DFT results

Compound, Space group, Method, Vibrationally corrected PBEsol equilibrium volume at 300 K [A^3/atom], measured
monoclinic La₃Lu₄O₁₂Y, #6, "PBEsol, at 300 K with vibrations", 14.24, -
orthorhombic CaO₆Pt₃, #65, "PBEsol, at 300 K with vibrations", 11.87, -
orthorhombic PbS₆SrZr₂, #26, "PBEsol, at 300 K with vibrations", 23.12, -
monoclinic Ba₂O₆SrW, #12, "PBEsol, at 300 K with vibrations", 15.68, -
Cs2NaGaF6, Fm-3m, "PBEsol, at 300 K with vibrations", 16.79, -
rhombohedral EuHf₃LaN₅, #160, "PBEsol, at 300 K with vibrations", 13.26, -
orthorhombic C₂Mo₂V, #36, "PBEsol, at 300 K with vibrations", 11.02, -
tetragonal Ag₃Al₄In₈Pt₃, #123, "PBEsol, at 300 K with vibrations", 21.13, -
rock-salt cesium fluoride, #225, "PBEsol, at 300 K with vibrations", 27.37, volume 27.11 Å³/atom (diffraction)
orthorhombic B₄Ir₅Y₂, #69, "PBEsol, at 300 K with vibrations", 13.65, -
cubic AsBa₃I₃, #214, "PBEsol, at 300 K with vibrations", 45.56, -
PaGe3, Pm-3m, "PBEsol, at 300 K with vibrations", 18.91, -